DFT results

compound & symmetry & case & theory & remark & result & experimental value \\
\hline
orthorhombic ordered MoSe$_{0.5}$Te$_{1.5}$ & #25 & substitutional Sb on the Te site (site 1 of 3), substituted fraction x = 1/12 & rev-vdW-DF2 & doubtful & b lattice parameter 13.81 Å & - \\
SnSi3 & Fmm2 & Ga substituting for Sn, 25% Ga & GGA-PBEsol & doubtful & b lattice parameter 9.545 Å; cell parameter along the c axis 10.07 Å; change in cell volume per atom -2.832 % & - \\
monoclinic Pb$_6$S$_5$Se & #12 & substitutional Bi on the Pb site (site 1 of 2), x_Bi = 16.7% & GGA-PBE & - & b lattice parameter 12.62 Å; average bond length at the dopant site (6 nearest neighbors) 2.922 Å; change in cell volume per atom -0.536 % & - \\
orthorhombic CdO (cadmium oxide) & #36 & substitutional In on the Cd site, biaxial ε$_∥$ = +1% on (11$\bar{2}$0), 25% In & GGA-PBEsol & - & b lattice parameter 6.364 Å; cell parameter along the c axis 5.742 Å; average bond length at the dopant site (4 nearest neighbors) 2.154 Å; change in cell volume per atom 0.568 % & - \\
monoclinic CdTe (cadmium telluride) & #5 & substitutional Bi on the Cd site (site 2 of 2), biaxial ε$_∥$ = -1.5% on (10$\bar{1}$0), doping level 1/12 & GGA-PBE & - & b lattice parameter 4.535 Å; cell parameter along the c axis 10.28 Å; average bond length at the dopant site (4 nearest neighbors) 3.136 Å & - \\
H3OCl & - & sheet & GGA-PBE & doubtful & b lattice parameter 6.254 Å; geometric thickness (center to center of the outermost atoms) 2.631 Å & - \\
Na2PS3 & C2/m & Ba substituting for Na (site 2 of 2), 1 in 12 & r²SCAN & doubtful & b lattice parameter 11.34 Å & - \\
AgBiCl$_4$ (silver bismuth chloride) & - & sheet & GGA-PBEsol & doubtful & b lattice parameter 7.043 Å & - \\
orthorhombic Na-Pt compound Na$_2$Pt & #63 & substitutional Ag on the Pt site, biaxial ε$_∥$ = +1.5% on (10$\bar{1}$0), doping level 1/8 & GGA-PBE & doubtful & b lattice parameter 8.598 Å & - \\
orthorhombic InCl (indium chloride) & #63 & - & r²SCAN & doubtful & b lattice parameter 12.34 Å & - \\
monoclinic PdTiMoS6 & Cm, no. 8 & antimony atom occupying a sulfur lattice site (site 4 of 6), 1 of 18 replaced & r²SCAN+D3(BJ) & - & b lattice parameter 3.190 Å; cell parameter along the c axis 9.706 Å; average bond length at the dopant site (3 nearest neighbors) 2.768 Å; change in cell volume per atom 1.520 % & - \\
orthorhombic Cu$_2$O (copper oxide) & #67 & substitutional N on the O site, biaxial ε$_∥$ = +2.4% on (110), 25% N & GGA-PBE & - & b lattice parameter 6.239 Å; cell parameter along the c axis 4.412 Å; average bond length at the dopant site (4 nearest neighbors) 1.834 Å; change in cell volume per atom -1.340 % & - \\
Ga & Cmce & under +2.4% of biaxial strain in the (100) plane & GGA-PBE & - & b lattice parameter 7.944 Å; cell parameter along the c axis 4.685 Å & Ga (Cmce): a = 4.523, b = 7.661, c = 4.524 Å (diffraction, on the paper's own axes) \\
monoclinic HLi$_4$N & #15 & - & r²SCAN & - & b lattice parameter 9.833 Å & - \\
orthorhombic TaNbO$_5$ (tantalum niobium oxide) & #26 & - & r²SCAN & doubtful & b lattice parameter 5.578 Å & - \\
monoclinic ZrGaH$_3$ (zirconium gallium hydride) & #15 & substitutional F on the H site (next to 2 Ga, 2 H and 1 Zr), substituted fraction x = 1/18 & GGA-PBEsol & doubtful & b lattice parameter 10.72 Å & - \\
monoclinic Ag-Au-In-Sn compound Ag$_3$Au$_2$InSn$_2$ & #6 & substitutional Pd on the Ag site (12-fold site), x_Pd = 16.7% & GGA-PBEsol & doubtful & b lattice parameter 4.201 Å; cell parameter along the c axis 6.724 Å; change in cell volume per atom -1.938 % & - \\
GeSe & - & sheet & GGA-PBE & doubtful & b lattice parameter 4.295 Å & - \\
H4FeO2Cl2 & C2/m & - & GGA-PBE & - & b lattice parameter 8.534 Å; cell parameter along the c axis 3.545 Å; density ρ 2.291 g/cc; avg. NN distance r$_{NN}$ 1.378 Å; β (conventional cell) 103.3 degrees; shortest interatomic distance 0.986 Å & b = 8.548, c = 3.637 Å (X-ray diffraction, on the paper's own axes), density = 2.358 g/cm³ \\
monoclinic PtS$_2$SnTe$_2$ & #10 & - & rev-vdW-DF2 & - & b lattice parameter 3.946 Å; cell parameter along the c axis 6.682 Å; β (conventional cell) 95.36 degrees & - \\
monoclinic HfTi$_2$NiSi$_4$ (hafnium titanium nickel silicide) & #6 & - & r²SCAN & doubtful & b lattice parameter 3.693 Å; β (conventional cell) 99.63 degrees & - \\
orthorhombic lanthanum chromium oxide (LaCrO3) & Pnma & N-on-O substitution (site 2 of 2), 8.33% N-doped & LDA & not the ground state; doubtful & b lattice parameter 7.648 Å; average bond length at the dopant site (2 nearest neighbors) 1.850 Å; change in cell volume per atom -0.856 % & - \\
monoclinic ordered Sb$_2$Se$_{0.5}$Te$_{2.5}$ & #12 & substitutional Si on the Sb site (next to 2 Se and 4 Te), x_Si = 25% & rev-vdW-DF2 & - & b lattice parameter 4.143 Å; cell parameter along the c axis 7.189 Å; average bond length at the dopant site (6 nearest neighbors) 2.881 Å; change in cell volume per atom -4.871 % & - \\
ordered GaTe$_{0.5}$Se$_{0.5}$ & - & sheet & GGA-PBEsol & doubtful & b lattice parameter 6.754 Å & - \\